First-principles data

formula & space group & case & functional & result & experimental value \\
\hline
Y4Rh7As6 & No. 229 & temperature: 300 & self-consistent phonons (a learned potential corrected by r2SCAN, on DFT's structure as the potential relaxed it when warm) & lowest static frequency in the superlattice at 300 K by SCPH in a potential corrected to r2SCAN 52 cm⁻¹; static frequency of the softest mode that doubles the cell at 300 K by SCPH in a potential corrected to r2SCAN 53 cm⁻¹; static frequency of the lowest optical mode at Γ at 300 K by SCPH in a potential corrected to r2SCAN 67 cm⁻¹; anharmonicity σ, with zero-point motion, at 300 K by SCPH in a potential corrected to r2SCAN 0.20; volume at 300 K by SCPH in a potential corrected to r2SCAN 17.38 Å³ per atom; vibrational free energy at 300 K by SCPH in a potential corrected to r2SCAN -25.3 meV per atom & - \\
HgSnF6 & No. 148 & temperature: 300 & self-consistent phonons (a learned potential corrected by r2SCAN+rVV10, on DFT's structure as the potential relaxed it when warm) & lowest static frequency in the superlattice at 300 K by SCPH in a potential corrected to r2SCAN 19 cm⁻¹; static frequency of the softest mode that doubles the cell at 300 K by SCPH in a potential corrected to r2SCAN 23 cm⁻¹; static frequency of the lowest optical mode at Γ at 300 K by SCPH in a potential corrected to r2SCAN 83 cm⁻¹; static frequency of the lowest optical mode at Γ, if it's polar, at 300 K by SCPH in a potential corrected to r2SCAN 83 cm⁻¹; anharmonicity σ, with zero-point motion, at 300 K by SCPH in a potential corrected to r2SCAN 0.30; volume at 300 K by SCPH in a potential corrected to r2SCAN 14.74 Å³ per atom & - \\
catangasite (CTGS) & - & temperature: 300 & self-consistent phonons (a learned potential corrected by r2SCAN, on DFT's structure as the potential relaxed it when warm) & lowest static frequency in the superlattice at 300 K by SCPH in a potential corrected to r2SCAN 45 cm⁻¹; static frequency of the softest mode that doubles the cell at 300 K by SCPH in a potential corrected to r2SCAN 48 cm⁻¹; static frequency of the lowest optical mode at Γ at 300 K by SCPH in a potential corrected to r2SCAN 64 cm⁻¹; static frequency of the lowest optical mode at Γ, if it's polar, at 300 K by SCPH in a potential corrected to r2SCAN 64 cm⁻¹; anharmonicity σ, with zero-point motion, at 300 K by SCPH in a potential corrected to r2SCAN 0.21; volume at 300 K by SCPH in a potential corrected to r2SCAN 12.45 Å³ per atom & volume = 12.35 Å³/atom (diffraction) \\
zinc blende ZnO & - & temperature: 300 & self-consistent phonons (a learned potential corrected by r2SCAN, on DFT's structure as the potential relaxed it when warm) & lowest static frequency in the superlattice at 300 K by SCPH in a potential corrected to r2SCAN 47 cm⁻¹; static frequency of the softest mode that doubles the cell at 300 K by SCPH in a potential corrected to r2SCAN 81 cm⁻¹; static frequency of the lowest optical mode at Γ at 300 K by SCPH in a potential corrected to r2SCAN 373 cm⁻¹; static frequency of the lowest optical mode at Γ, if it's polar, at 300 K by SCPH in a potential corrected to r2SCAN 373 cm⁻¹; anharmonicity σ, with zero-point motion, at 300 K by SCPH in a potential corrected to r2SCAN 0.25; volume at 300 K by SCPH in a potential corrected to r2SCAN 11.89 Å³ per atom & ZnO (P63mc): volume = 11.90 Å³/atom (293 K, diffraction) \\